Calculated properties

According to r2SCAN+rVV10, Li2SrSnS4 (space group I-42m, #121) has a net magnetization of 0.0 μB per atom. According to HSE06, CsLuCdTe3 (space group Cmcm, #63) has a calculated minimum vertical gap between the valence and conduction bands of 2.31 eV, a volumetric mass density of 5.86 g cm⁻³ and a formation energy with respect to competing phases of -8 meV/atom. Experiment gives it a density of 6.106 g/cm³ (orthorhombic, calculated from X-ray cell). At the r²SCAN level, TaPb2 (space group I4/mmm, #139) shows a heat of formation of 0.8 eV per atom. According to HSE06, MgBeTe2 (space group Pna2_1, #33) has a calculated band gap of 3.3 eV. At the HSEsol level, rock-salt rubidium iodide (space group Fm-3m, #225) shows a calculated minimum vertical gap between the valence and conduction bands of 4.79 eV, a calculated E_g^SOC of 4.45 eV, a volumetric mass density of 3.62 g cm⁻³ and a formation energy with respect to competing phases of -277 meV/atom. Experiment gives RbI (Fm-3m) a band gap of 6.1 eV (rocksalt), a band gap of 6.1 eV (rocksalt) and a density of 3.55 g/cm³ (NaCl type). At the r²SCAN level, VN (vanadium(III) nitride) (space group P6_3/mmc, #194) shows a mean atomic volume of 8 Å³/atom. When VN (Fm-3m) is measured, the volume is 8.77 Å³/atom (diffraction). According to r²SCAN, CePtSn (space group P-62m) has a heat of formation of -1.1 eV per atom. According to PBEsol+DMFT at 600 K, paramagnetic, TlMnCl3 (thallium manganese trichloride) (space group Pnma, #62) has a largest instantaneous local magnetic moment along one axis from DMFT of 4.88 Bohr magnetons, a maximum persistent local magnetic moment along one axis in the paramagnetic state (DMFT) of 4.9 Bohr magnetons and a calculated energy gap of the paramagnetic state from dynamical mean-field theory of 3.4 eV.